DFT results

compound & symmetry & case & method & remark & result & experiment \\
\hline
Rh2O3(II)-type In₂O₃ & - & - & r2SCAN & - & V/N 12.3 Å³/atom & In2O3 (R-3c): volume = 12.61 Å³/atom (diffraction) \\
Be₃Ga₇AlI₁₆ & P1 & - & r²SCAN+rVV10 & - & enthalpy of formation -0.47 eV atom⁻¹ & - \\
SrRuIr₂B₂ & Cmmm & - & r2SCAN & - & net magnetic moment μ 0.00 μ_B/atom & - \\
NdPtSi & I4₁md & - & r2SCAN & - & V/N 21.3 Å³/atom & - \\
GaTeCl & Pnnm & - & r²SCAN+rVV10 & - & enthalpy of formation -0.88 eV atom⁻¹ & - \\
LiGaGeO₄ & P4₁22 & - & r²SCAN+rVV10 & - & V/N 9.4 Å³/atom & LiGaGeO4 (R-3): volume = 12.41 Å³/atom (diffraction) \\
(11-21) TbIrSn surface & P-62m & - & RPBE & - & E_ads(C) from RPBE 2.12 eV & - \\
TlSnI₃ & Cmcm & - & r²SCAN+rVV10 & - & net magnetic moment μ 0.00 μ_B/atom & - \\
V₂AlC MAX phase & P6₃/mmc & - & r²SCAN+rVV10 & - & enthalpy of formation -0.60 eV atom⁻¹ & formation enthalpy = -188 kJ/mol (give or take 0.037, at 298 K, from a reaction's equilibrium temperature) \\
RbCaBi₂O₆ & Pmc2₁ & - & r2SCAN & - & net magnetic moment μ 0.00 μ_B/atom & - \\
Au on the Pd(100) seed (0.003 ML/s deposition at 330 K) & - & - & VASP (PBE) & - & E_diff (terrace) 0.601 eV; migration barrier over a descending step 0.497 eV; log10 island density (cm^-2) 12.19; bare area fraction of the seed at θ = 1 ML 1.38 %; proportion of atoms substituted into the seed layer by exchange 0.0 % & - \\
Ba(OH)₂ & C2 & compare: structure & LDA & - & volume V calculated within the local density approximation (LDA) 12.34 Å³/atom; E_f (LDA) -2.061 eV atom⁻¹ & Ba(OH)2 (phase not stated): formation enthalpy = -944.7 kJ/mol (298 K); Ba(OH)2 (P21/c): volume = 12.65 Å³/atom (50 K, diffraction) \\
KVTeO₅ & P2₁/c & nonmagnetic calculation & r2SCAN & - & density 3.73 g/cm^3; crystal binding energy relative to isolated atoms 4.72 eV atom⁻¹ & - \\
KSiHS & Pnma & - & r²SCAN+rVV10 & - & enthalpy of formation -0.72 eV atom⁻¹ & - \\
(112) Li₂BeO₂ surface & I-42d & - & r2SCAN & - & specific surface energy 0.92 J/m2 & - \\
InGeI₃ & Pna2₁ & - & r²SCAN+rVV10 & - & calculated band-gap energy 1.78 eV & - \\
ATS-type BPO4 with Si and a proton & - & - & r²SCAN-D4 & - & Eb(NH₃) 135 kJ/mol; Eb(H₂O) 64.9 kJ/mol; Eb(PH₃) 46.7 kJ/mol & - \\
PaHg3 & Fm-3m & - & r2SCAN & - & V/N 23.8 Å³/atom & - \\
NbAsS2 & R-3m & - & r²SCAN+rVV10 & - & net magnetic moment μ 0.00 μ_B/atom & - \\
MoO3 & R3c & (11-20) surface & r²SCAN+rVV10 & - & ionization potential (semilocal DFT) 8.92 eV; semilocal electron affinity χ = E_vac − EC 6.04 eV & MoO3 (Pnma): ionisation energy = 9.5 eV, electron affinity = 6.4 eV \\
Be-doped diamond (C) with N_Be = 10^17.4 cm⁻³ and T_growth = 1100 °C & - & - & VASP (PBEsol) & an upper limit & log10 of the compensating charge density in cm⁻³ 12 & - \\
(001) BaRu₂AsP surface & P4/mmm & - & r2SCAN & - & specific surface energy 0.65 J/m2 & - \\
Mg₃Zn₄Ge₄TeO₁₈ & P3 & - & r2SCAN & - & net magnetic moment μ 0.00 μ_B/atom & - \\
(0001) LiPt surface & P-6m2 & - & PBE & - & specific surface energy 1.16 J/m2 & - \\
ZrTa₃C₄ & Cmmm & point defect Hᵢ & r2SCAN & - & H–host binding energy for a single guest atom -1.75 eV; volume change on inserting one H atom 3.6 Å³; difference in total cell magnetic moment (with minus without one interstitial H atom) 0.00 μB & - \\
La₂ZnO₄ & I4/mmm & - & r2SCAN & - & density 6.60 g/cm^3; decomposition energy ΔEd (compound minus competing phases) 68 meV atom⁻¹; crystal binding energy relative to isolated atoms 5.98 eV atom⁻¹ & - \\
GeI2 & R-3 & - & r²SCAN+D4 & - & net magnetic moment μ 0.00 μ_B/atom & - \\
Th₂TlCN & I-4m2 & - & r2SCAN & - & enthalpy of formation -0.81 eV atom⁻¹ & - \\
AsTe₃ & C2 & - & r²SCAN+rVV10 & - & density 6.39 g/cm^3; decomposition energy ΔEd (compound minus competing phases) 43 meV atom⁻¹; crystal binding energy relative to isolated atoms 2.58 eV atom⁻¹ & - \\
Li2MgCl4 & Cmmm & - & r2SCAN & - & net magnetic moment μ 0.00 μ_B/atom & - \\
Ra₂ZnN₂ & I4/mmm & - & r²SCAN+rVV10 & - & V/N 24.0 Å³/atom & - \\
ordered NaSr₀.₅Ca₀.₅As & P4/nmm & - & HSE06 & - & calculated band-gap energy 1.44 eV & - \\